First-principles data

| Compound | Symmetry | System | Theory | Remark | Result | lab value |
|---|---|---|---|---|---|---|
| FeNbO6Pb2 | Fm-3m, cubic | AFM stacking of FM (111) layers | DFT (PBEsol) | - | atomic volume 13 Å³ per atom | - |
| YNbO4 | P2/c | started as P2/c | HSE06@PBE | - | calculated band-gap energy 5.4 eV | YNbO4 (C2/c): band gap = 4.1 eV |
| AgCuGaNi | F-43m, cubic | - | revPBE | - | near-Fermi-level density of states (DOS, window half-width ≈ 0.2 eV) 0.442 states/eV per atom; Fermi velocity averaged over the Fermi surface 7.762 10⁵ m/s | - |
| ordered Zr0.5Hf0.5O2 | P2_1/c, monoclinic | ε_[001] = -2.25%, uniaxial | PBE0@PBE | - | calculated minimum vertical band gap 6.475 eV | - |
| ordered InP0.75As0.25 | R3m, rhombohedral | ε_biax = +2% in the (0001) plane, all other strains zero | PBE+D3(BJ) | doubtful: the gap is so narrow that the bands may be crossed or inverted | calculated minimum vertical band gap 0.045 eV | - |
| HgSeTe2Zn2 | P3m1, trigonal | under biaxial strain of -3.6% in the (0001) plane | PBEsol+D3(BJ) | - | min. optical phonon freq. at Γ (imag. as negative) 19.88 cm-1 | - |
| beta-PbO2 | P42/mnm | -1% uniaxial strain along [001] | SevenNet-l3i5 (machine-learned potential) | - | elastic strain energy 0.673 meV atom⁻¹; longitudinal stress in uniaxial tension (+) or compression (−) -1.475 GPa | - |
| 1T-PtTe2 | - | under biaxial strain of +1% in the (10-10) plane | PBE+D3(BJ) | doubtful | Fermi velocity averaged over the Fermi surface 5.362 10⁵ m/s | - |
| AgAuSn3 | C2, monoclinic | ε_[100] = +4.5%, uniaxial | r2SCAN meta-GGA | - | longest Au bond length in the first coordination shell 2.944 Å; average transverse strain -2.043 % | - |
| BaFeO3 | Pm-3m, cubic | - | HSE06 hybrid DFT | - | highest spin magnetic moment among all atomic sites 3.519 μB | - |
| CoGePdSi | Pm, monoclinic | - | PET-OMat-S (machine-learned potential) | - | ΔE_f -0.4 eV/atom | - |
| AuBr | - | sheet, +6% uniaxial strain in its plane, at right angles to a shortest lattice vector | DFT (PBEsol) | doubtful | mean nearest-neighbor separation 2.484 Å; minimum first-shell distance around Br 2.484 Å; longest Br bond length in the first coordination shell 2.484 Å | - |
| tetradymite-type Sb2SeTe2 | - | ε_[0001] = +3.6%, uniaxial | r²SCAN+D3(BJ) | - | elastic strain energy 2.842 meV atom⁻¹; longitudinal stress in uniaxial tension (+) or compression (−) 0.836 GPa | - |
| BiO6PPb2 | P4/mmm, tetragonal | - | DFT (PBEsol) | - | atomic volume 14 Å³ per atom | - |
| HfMnGe | P-62m | +0.75% uniaxial strain along [0001] | DFT (PBEsol) | - | average transverse strain -0.297 % | - |
| Cd3NZn | Pm-3m, cubic | - | DFT (PBE) | - | crystal density 6.945 g/cm³; mean nearest-neighbor separation 2.510 Å; a 4.636 Å; mean Cd-site bond distance (CN = 2) 2.318 Å | - |
| Ge2TeSe | Pmc21 | +2.4% biaxial strain in the (001) plane, other dimensions held | rVV10 | - | mean nearest-neighbor separation 2.677 Å; minimum first-shell distance around Ge 2.583 Å; longest Ge bond length in the first coordination shell 2.847 Å | - |
| PbSi7 | R3m, rhombohedral | - | r2SCAN meta-GGA | - | near-Fermi-level density of states (DOS, window half-width ≈ 0.2 eV) 0.110 states/eV per atom | - |
| Sb3As | R-3m | -1.5% biaxial strain in the (0001) plane | DFT (PBE) | - | mean biaxial stress (tension positive) -1.422 GPa | - |
| rock-salt SrTe | Fm-3m, cubic | under biaxial strain of +3% in the (001) plane | DFT (PBE) | without LO-TO splitting | highest optical phonon frequency at Γ 121 cm-1 | - |
| ordered ZnS0.75Se0.25 | Pm, monoclinic | - | r2SCAN meta-GGA | without LO-TO splitting | highest optical phonon frequency at Γ 335 cm-1 | - |
| GeO6SnZn2 | R3, rhombohedral | under biaxial strain of +3% in the (10-10) plane | revPBE+D3(BJ) | - | calculated band-gap energy 0.9 eV | - |
| SrSeO3 | P21/m | - | DFT (PBE) | - | atomic volume 16 Å³ per atom | volume = 15.29 Å³/atom (295 K, diffraction) |
| AsCoMn | P4/nmm, tetragonal | - | r2SCAN meta-GGA | doubtful | near-Fermi-level density of states (DOS, window half-width ≈ 0.2 eV) 0.249 states/eV per atom; spin polarisation near the Fermi level -12.74 % | - |